Simulation summary

## Ni7Pd2 (P-62m, No. 189)
HSE06 results
remark: doubtful: the cell isn't fully relaxed
net magnetic moment: 0.77 μB/atom

## FeCoIn (P63/mmc, No. 194)
LDA results
net magnetic moment: 1.15 μB/atom

## CaLaCo4As4 (P4/mmm)
WC results
net magnetic moment: 0.30 μB/atom

## Ca4Mn4P4CN3 (I4mm, No. 107)
r²SCAN results
net magnetic moment: 0.37 μB/atom

## C12H11Cl3CoN6 (P-1, No. 2), at 1 GPa
optB86b-vdW results
net magnetic moment: 0.09 μB/atom

## CoAu3In3Sn (Pmm2), spins alternating (001) planes
PBEsol results
net magnetic moment: 0.00 μB/atom

## TiTaO4 (I-4m2, No. 119), +1.6% biaxial strain in the (001) plane, other dimensions held
LAK results
net magnetic moment: 0.14 μB/atom

## U2Mn3Si (P63/mmc, No. 194)
LDA results
net magnetic moment: 0.00 μB/atom

## Ba3ScCo2O9 (P-3m1, No. 164)
BEEF-vdW results
net magnetic moment: 0.21 μB/atom

## Co3Al2Se6 (R3, No. 146), spins up-up-down
v2-sregTM results
net magnetic moment: 0.27 μB/atom

## C4H12Br4CuN2 (C2/c), at 9 GPa
rVV10 results
remark: doubtful: the cell isn't fully relaxed
net magnetic moment: 0.04 μB/atom

## B2 CoSi, -4.5% biaxial strain in the (001) plane, other dimensions held
r2SCAN-L results
net magnetic moment: 0.29 μB/atom

## YbCu2 (Fd-3m, No. 227), on the lattice of YbPt2
TPSS results
remark: 4f moments left out
net magnetic moment: 0.00 μB/atom

## NbMn2Te6 (C2/m, No. 12)
PBEsol results
net magnetic moment: 0.50 μB/atom

## Fe3CoMn2 (C2/m, No. 12)
OFR2 results
remark: doubtful
net magnetic moment: 0.23 μB/atom

## L12 Fe3Ga (Pm-3m), -0.75% uniaxial strain along [111]
MN15-L results
net magnetic moment: 1.95 μB/atom

## TiFeNiZn (F-43m), on the lattice of TiFeNiAl
HSE06 results
remark: doubtful
net magnetic moment: 0.00 μB/atom

## CrSCl (Pmmn, No. 59), -0.5% biaxial strain in the (001) plane
rev-vdW-DF2 results
net magnetic moment: 1.00 μB/atom

## Fe6CoPt2Rh (P4mm)
LDA results
net magnetic moment: 1.83 μB/atom

## Mn2CuIn3 (P4/mmm, No. 123)
LDA results
net magnetic moment: 1.06 μB/atom

## Ti6Fe2Co3Ir (I4mm, No. 107), -1.5% biaxial strain in the (110) plane
r²SCAN results
remark: doubtful
net magnetic moment: 0.30 μB/atom

## CuNiO2 (R-3m), on the lattice of CuFeO2
MS0 results
remark: doubtful: a control may not isolate what it is meant to, or may not be quite as described
net magnetic moment: 0.25 μB/atom

## BaEuCu2Se2F2 (P4mm, No. 99)
PBEsol results
net magnetic moment: 0.87 μB/atom

## MnCo2Al (Fm-3m, No. 225), +1.6% biaxial strain in the (110) plane
optB88-vdW+SOC results
net magnetic moment: 1.00 μB/atom
lab value: unstrained MnCo2Al (Fm-3m): saturation moment per atom = 1.002 μB (polycrystal, 4.2 K, magnetisation at 70 kOe)